Calculated properties

| crystal | symmetry | case | theory | remark | result | observed |
|---|---|---|---|---|---|---|
| bare Co(0001) | - | reacted O2 (split into 2 × O (on Co)), coverage 1.19 per nm² | r2SCAN on r2SCAN+rVV10 geometries | other products may be lower | Φ (with adsorbate) 5.33 eV | - |
| amorphous SiO2 with 4.1 OH per nm² | - | reaction [C5H13O2Si]* + Ru(chd)(CO)3 → [C5H13O2Si]Ru(chd)(CO)2* + CO (Ru(chd)(CO)3 = tricarbonyl(1,3-cyclohexadiene)ruthenium) at a full inhibitor layer of trimethoxy(propyl)silane (bound by Si(nPr)(OMe)3 + H* → SiC5H13O2* + CH4O; 2.8 per nm²), less one molecule per cell,, 1.45 nm² cell | optB88-vdW//r2SCAN+rVV10 | not checked against measurements; one patch of a glass that a learned potential made; the separated products may be too high; the slab has a lower form | reaction energy between isolated reactants and isolated products 0.74 eV | - |
| gas-phase dissociative electron attachment e⁻ + Si(OMe)3(OEt) → Si(OMe)3 + OEt⁻ | - | - | B2GP-PLYP-D3(BJ)//ωB97X-D3(BJ) | not checked against measurements | thermodynamic threshold energy at 0 K 3.70 eV | - |
| glassy Hf₂Si₂O₅N₂ | - | reaction Hf-N + HF → Hf-F + H-N of one molecule with one Hf-N bond, at one 2 Å bond picked as typical, with the attacked Hf bonded to 5 O and 1 N, and the leaving N to 2 Si and 1 Hf at angles of 100° and 139° to the bond | r2SCAN+rVV10 | a learned potential made the glass; other bonds change too; the molecule splits at another bond first; the attacked bond doesn't fully break | ZPVE contribution to the reaction energy ΔE_r (w.r.t. the gas-phase reactant and guest-free glass) 0.13 eV | - |
| isolated W atom on substrate-free 1T-TiS₂ single layer with a cross-layer S vacancy pair on nearest-neighbour top and bottom sites | - | at its deepest site | r2SCAN+rVV10 | a lower state that displaces an atom of the sheet isn't counted | vertical distance from the sheet midplane 0.62 angstrom; net Bader charge of W 1.16 e; local magnetic moment on the W atom from Hirshfeld partitioning 0.23 Bohr magnetons; M_tot 4 Bohr magnetons; minimum W–S separation 2.35 angstrom; minimum W–Ti separation 2.60 angstrom | - |
| hydroxylated α-Al₂O₃(0001) slab bearing 15.3 bridging OH per square nanometer of surface | - | cell's unreacted O-H bonds (11, held in place) around the step O-H* + O-HfCl3* → (O)2HfCl2* + HCl (earlier: HfCl4 binds at O-H and loses Cl as HCl), 1.4 nm² cell | PBEsol Born charges | not checked against measurements; rough, from few k-points | integrated molar absorption coefficient summed over their IR stretching bands (before the step, field normal to the surface) 63 km/mol | - |
| second intermediate in the aqueous cleavage of the Si-Si bond of Si(SiH3)F2-SiH3 (a cluster model of silicon) by NH3 | - | 3 further explicit waters, etchant at 1 mol/L, associative path; at this point: with the bond broken and a new group on the center | B3LYP-D4/C-PCM | - | Si-Si bond distance (bond to the leaving group) 5.380 angstrom | - |
| periodic bulk crystal of NiCl₂ | R-3m | etch reaction NiCl2(s) + H2O(g) → NiCl(OH)(g) + HCl(g) | r2SCAN+rVV10 | - | ΔE_rxn per atom removed (overall reaction) 3.42 eV | - |
| gaseous CH2F | - | name: fluoromethyl radical | binary-encounter-Bethe (BEB) theory on Hartree-Fock orbitals with an ωB97M-V threshold | - | peak electron-impact total ionization cross section (TICS) 3.50 Å² | - |
| the aqueous equilibrium [Zn(H2O)6]²⁺ + C3H2O4²⁻ ⇌ [Zn(C3H2O4)(H2O)4] + 2 H2O | - | ligand, in any protonation state: malonate | ωB97M-V/C-PCM//B3LYP-D4 with no outer waters | the same calculation in ωB97M-V/SMD missed its lab check | log10 K_assoc at T = 25 °C 19.2 | - |
| interstitial F in amorphous In-Ga-Zn oxide (In:Ga:Zn = 2:1:3) | - | at a site where it rests at charge -1 as a fluoride ion, with F bonded to Zn at 1.95 Å, Zn at 1.96 Å, In at 2.60 Å, Fermi level at the conduction band minimum, against ½F2 | HSE06 (relaxed in HSE06) | a learned potential made the glass; not checked against measurements; one site in one model | energy required to form the defect in charge state -1 -2.91 eV | - |
| asymmetric 40.5° grain boundary (5 -14 3)/(-5 -13 6) (Σ23) in fcc Al | - | - | r2SCAN + Landauer transport | this method missed its lab check | AR 0.406 fΩ m²; R̄ (incident from (5 1̄4 3) grain) 37.2 %; R̄ (incident from (5̄ 1̄3 6) grain) 36.3 %; Landauer conductance per unit cross-sectional area 0.9058 ×10¹⁵ S/m² | - |
| gaseous trimethoxyphosphine (P(OMe)3) | - | C atom (bonded to 3 H and O; one of 3 alike), isolated molecule | RPBE ΔSCF on r2SCAN+rVV10 geometries | - | C 1s core-electron binding energy (CEBE) relative to vacuum after calibration to a single measured line 292.21 eV; C 1s core-level shift with respect to C bound to 4 H atoms in gaseous CH₄ 1.37 eV | - |
| non-crystalline In₂O₃ | - | O atom (bonded to 3 In; 3.82 Å from the defect) at an O vacancy (charge +2; the missing O was bonded to 4 In; nearest metals In at 2.5 Å, In at 2.6 Å, In at 2.6 Å, In at 2.8 Å and In at 3.3 Å) | HSE06 on r2SCAN geometries | such values missed their lab check; a learned potential made the glass | NQCC C_Q for ¹⁷O -2.23 MHz | - |
| amorphous In-Zn oxide (In:Zn = 1:1) | - | 11 non-hydroxyl O atoms (those within 4 Å of the defect) at interstitial H (charge -1; as a hydroxyl; nearest metals In at 2.6 Å, In at 2.7 Å, In at 2.7 Å, Zn at 2.9 Å and Zn at 3.1 Å) | r2SCAN | not checked against measurements; a learned potential made the glass; metals trap two of the electrons, and in HSE06 such forms are almost never as stable as charge +1; includes a lasting rearrangement of the glass; without the cell's charged background, about 0.2 eV higher per unit of positive charge | mean initial-state ΔE_B(O 1s) relative to the same atoms with no defect 0.07 eV | - |
| an O vacancy near the interface of amorphous ZrO2 on amorphous Al2O3 | - | 3.0 Å into the amorphous Al2O3 from interface 1, at a site bonded to 3 Al | HSE06 | one site in one model; shallow levels aren't counted; a lower structure may be missing | stable defect charge at E_F − E_V = 0, with E_V that of a-ZrO₂ 2 e; thermodynamically stable charge state for E_F at the a-ZrO₂ CBM 0.00 e | - |
| the gas-phase reaction BiH2(nPr) → BiH + C3H8 | - | - | PBE0-D3(BJ) | not checked against measurements; the products need a change of spin | enthalpy of activation, ΔH‡, at T = 298 K for one step 141.5 kJ/mol; one-step entropy change on activation at 298 K and 1 bar 4 J/(mol K) | - |
| gas-phase oxidative addition Rh(acac)(CO) + N2H4 → Rh(acac)(NH2)2(CO) | - | acac: acetylacetonate | PW6B95-D3(BJ)//ωB97X-D3(BJ) | the same calculation in ωB97M-V missed its lab check on transition metals' reaction enthalpies | heat of reaction ΔH at 298 K -102.0 kJ/mol | - |
| VRh₃ | #221 | - | PBEsol | - | a 3.755 angstrom | a = 3.784 Å (diffraction) |
| BaTiO₃ (perovskite, 8 f.u. cell, 7 Ca in place of Ba) | - | one quasi-random cell, stress-free, space group Pm, pseudocubic axes a ≤ b ≤ c | LDA | not checked against measurements; includes local shifts around the defects | mean Ti polar displacement ⟨u_a⟩ 0.000 angstrom; mean polar off-centring of titanium along the b axis 0.116 angstrom; mean Ti polar displacement ⟨u_c⟩ 0.101 angstrom | - |
| gaseous CFBrI2 | - | name: bromofluorodiiodomethane | r2SCAN-D4//ωB97X-D3(BJ) | not checked against measurements | IP_ad (cation rearranges during geometry optimization) 9.06 eV; vertical EA 1.27 eV; EA (adiabatic) 2.15 eV; vertical electron detachment energy of the anion 2.73 eV | - |
| amorphous Ga-Zn mixed oxide with a molar Ga-to-Zn ratio of 2:1 | - | Ga atom (neighbours O at 1.90, 1.90, 1.90 and 1.99 Å; nearest metal Zn at 2.85 Å; 1.7 Å from the defect) with the most spin in its sphere at an O vacancy (charge +1; the missing O was bonded to 2 Ga and 1 Zn; nearest metals Zn at 1.6 Å, Ga at 1.7 Å, Ga at 3.1 Å, Ga at 3.3 Å and Ga at 3.3 Å) | r2SCAN | a learned potential made the glass; this form is never the stable one in HSE06 | integrated s spin density within the atom's PAW sphere 0.069 electrons; p-projected spin density integrated over the atomic PAW sphere 0.072 electrons; d-projected spin population within the atomic PAW sphere 0.016 electrons | - |
| amorphous Ga-Zn mixed oxide with a molar Ga-to-Zn ratio of 1:1 | - | Zn atom (bonded to 4 O at 1.98 to 2.09 Å), defect-free, quenched sample 1 | r2SCAN | such values missed their lab check; a learned potential made the glass | ⁶⁷Zn NMR quadrupolar coupling parameter C_Q 7.2 MHz; quadrupolar asymmetry parameter η_Q 0.13 | - |
| HNMe2 adsorbed on bare TiN(111), ending in Ti | - | coverage 1.08 per nm², intact | vdW-DF2 | the same calculation in r2SCAN+rVV10 missed its lab check; at best metastable, as a reacted form is lower in r2SCAN+rVV10 | electronic adsorption energy ΔE_ads, exothermic negative -0.99 eV | - |